DFT results

MgAlF5 (Immm) / HSE06 hybrid DFT / formation energy from the elements: -3.67 eV atom⁻¹
MnNbBr6 (P312) / r2SCAN+U+rVV10 / formation energy from the elements: -1.09 eV atom⁻¹
cobalt metaphosphate (I4122) / DFT (PBE) / formation energy from the elements: -1.78 eV atom⁻¹
Tm2Lu4S9 (P1) / r2SCAN meta-GGA / formation energy from the elements: -2.32 eV atom⁻¹
Ho3Ta2B10 (C2/m) / DFT (PBE) / formation energy from the elements: -0.71 eV atom⁻¹
EuPdBi (Pnma) / r2SCAN meta-GGA / formation energy from the elements: -0.87 eV atom⁻¹
Cs2NaScAs2 (Ibam) / DFT (PBE) / formation energy from the elements: -0.76 eV atom⁻¹
Sr2Pd2Sb (C2/c) / r2SCAN+rVV10 / formation energy from the elements: -0.86 eV atom⁻¹
NaTl4O2I (C2/c) / r2SCAN+rVV10 / formation energy from the elements: -0.82 eV atom⁻¹
Cu2Si2S5 (P1) / HSEsol / formation energy from the elements: -0.61 eV atom⁻¹
Bi4TeS2 (R3m) / r2SCAN meta-GGA / formation energy from the elements: -0.24 eV atom⁻¹
Rb2CaNiF6 (P4/mmm) / r2SCAN+U / formation energy from the elements: -3.17 eV atom⁻¹
Cs2NaTlF6 (Fm-3m) / r2SCAN meta-GGA / formation energy from the elements: -2.69 eV atom⁻¹
CuTe2Cl (P21/c) / r2SCAN+D4 / formation energy from the elements: -0.36 eV atom⁻¹
GdMnO4 (I41/amd) / r2SCAN+U / formation energy from the elements: -2.49 eV atom⁻¹
Ca2CoFeO6 (P-1) / r2SCAN+U / formation energy from the elements: -2.05 eV atom⁻¹
Li2C3Se (R32) / r2SCAN meta-GGA / formation energy from the elements: -0.66 eV atom⁻¹
LaCuGa (Pnma) / DFT-LDA / formation energy from the elements: -0.47 eV atom⁻¹
ScZrPt2 (Amm2) / r2SCAN meta-GGA / formation energy from the elements: -1.24 eV atom⁻¹
ThIF3 (P21/m) / r2SCAN+rVV10 / formation energy from the elements: -3.65 eV atom⁻¹
Fe5Sn3 (Cmcm) / DFT (PBE) / formation energy from the elements: 0.06 eV atom⁻¹
NaCaNi2F7 (Imma) / r2SCAN+U / formation energy from the elements: -2.96 eV atom⁻¹
Zr2Cu (Fddd) / r2SCAN meta-GGA / formation energy from the elements: -0.11 eV atom⁻¹ [experimental value: Zr2Cu (I4/mmm): formation enthalpy = -33 kJ/mol (by calorimetry)]
RbNdZnO3 (C2/m) / r2SCAN meta-GGA / formation energy from the elements: -2.33 eV atom⁻¹
Ag4SO4 (F-43m) / r2SCAN+D4 / formation energy from the elements: -0.64 eV atom⁻¹
brownmillerite Ca2Cr2O5 / r2SCAN meta-GGA / formation energy from the elements: -2.69 eV atom⁻¹
CaCdF4 (P4/mmm) / r2SCAN meta-GGA / formation energy from the elements: -3.38 eV atom⁻¹
potassium tetrabromoplatinate(II) (P4/mmm) / r2SCAN+rVV10 / formation energy from the elements: -1.27 eV atom⁻¹ [experimental value: formation enthalpy = -923.4 kJ/mol, or -1.367 eV/atom]
double perovskite Ba2CdWO6 / HSE06 hybrid DFT / formation energy from the elements: -2.42 eV atom⁻¹
KNb2O3N (Pmm2) / r2SCAN+rVV10 / formation energy from the elements: -2.10 eV atom⁻¹
Rb2CoPtF6 (Fm-3m) / r2SCAN+U / formation energy from the elements: -2.24 eV atom⁻¹
Li11Ni2N5 (P1) / r2SCAN meta-GGA / formation energy from the elements: -0.42 eV atom⁻¹